Formula; Space group; System; expt.; Theory; Volume per atom [Å^3/atom]
MoP; P-6m2; -0.8% biaxial strain in the (0001) plane; unstrained MoP (P-6m2): volume 14.35 Å³/atom (diffraction); WC; 14.1
BN; P-6m2; at 2 GPa; BN (F-43m) at ambient pressure: volume 5.91 Å³/atom (diffraction); r2SCAN+rVV10; 8.4
KTlI2; P-3m1; -; -; PET-MAD-S 1.6 (machine-learned potential); 44.3
MoNiSi; F-43m; -; -; PET-OMat-S (machine-learned potential); 14.5
CsGaOSe; Pmm2; at 0.5 GPa; -; PBEsol; 24.7
InAl2Sb3; P3m1, #156; +1% uniaxial deformation along [1-100]; -; PBE; 32.4
Li2PbNb2O7; I4/mmm, #139; -; -; MACE-MPA-0 (machine-learned potential); 12.5
AgCuSe; Cmcm; at 20 GPa; AgCuSe (Pmmn) at ambient pressure: volume 17.57 Å³/atom (diffraction); LDA; 13.8
K2NaAlF6; Fm-3m; -1% biaxial strain in the (111) plane; unstrained K2NaAlF6 (Fm-3m): volume 13.36 Å³/atom (diffraction); PBE; 14.0
wurtzite SiGe; P6_3mc, #186; (10-10) biaxial strain, ε = +1.6%; -; GFN1-xTB (tight binding); 23.7
In3AlSb4; Pm; -1% uniaxial strain along [100]; -; PBE; 34.7
Au4PbSiP4; Amm2; -; -; PBEsol; 19.8